KBiS2 (space group P-3m1) by r2SCAN meta-GGA => computed band gap 1.59 eV; vs measured: KBiS2 (R-3m): band gap = 1.55 eV (powder, diffuse reflectance)
AuAgSn (space group P4/nmm) by vdW-DF-C09 => volume 20.2 Å³ per atom
Mg₂Zn₄S₂Te₃Se (space group C2) by DFT (PBEsol) => hole mass (harmonic mean over directions) 0.292 m_e, shear modulus (Hill average) 21.74 GPa, Young's modulus (Hill average) 57.50 GPa, highest zone-centre vibration of the computed cell 330.3 cm⁻¹, energy of mixing from MgZn2SSe2 and MgZn2STe2 in the Imm2 structure -0.949 meV/atom, Poisson's ratio (Hill average) 0.322
AlSnS₂ (space group I4/mcm) by r2SCAN meta-GGA => computed band gap 0.00 eV
ordered CaHf₀.₅Zr₀.₅GeO₅ (space group P-1) by HSE06 hybrid DFT (remark: doubtful: the cells may differ in a second way, such as a distortion that only some of them made, so their differences needn't come from the stated change) => computed band gap 5.70 eV
bismuth selenide bromide (space group P6₃mc) by vdW-DF3-opt1 => computed smallest direct gap 1.221 eV; vs measured: BiSeBr (Pnma): smallest direct gap = 1.54 eV (film, room-temperature photoluminescence peak)
Zr₄InO₂S (space group P-6m2) by DFT-LDA => density of states within about 0.2 eV of the Fermi level 0.602 states/eV per atom
Ga9NAs8 (space group P31m), +1.6% biaxial strain in the (10-10) plane by PET-MAD-S 1.6+D3(BJ) (machine-learned potential) => lowest optical phonon at the zone centre (negative if imaginary) 59.51 cm⁻¹
zinc tantalate (space group C2) by HSE06 hybrid DFT => formation energy -2.60 eV per atom
ordered Hg₀.₄Zn₀.₆S (space group R3m), -1% uniaxial strain along [11-20] by DFT (PBEsol) => computed smallest direct gap 0.493 eV
ZrNb2C2 (space group Immm) by r2SCAN meta-GGA => density of states within about 0.2 eV of the Fermi level 0.297 states/eV per atom, Drude plasma energy (mean over directions) 4.091 eV, resistivity times mean free path, ρλ (mean over directions) 17.52 10⁻¹⁶ Ω m²
CsMgP (space group P4/nmm) by SCAN+rVV10 => formation energy -0.80 eV per atom
TiTa₂Nb₃N₆ (space group P3m1) by HSE06 hybrid DFT => computed band gap 0.00 eV
CaHgO2 (space group P63/mmc) by DFT (PBEsol) => volume 17.2 Å³ per atom
ordered InSb₀.₅As₀.₅ (space group P3m1) by r2SCAN meta-GGA => computed band gap 0.00 eV; vs measured: InSb0.5As0.5 (alloy, zinc blende, F-43m): band gap = 0.11 eV (film, 5 K, magneto-infrared transmission)
Ti₃TaNi₂ (space group Fmm2) by HSEsol => computed band gap 0.00 eV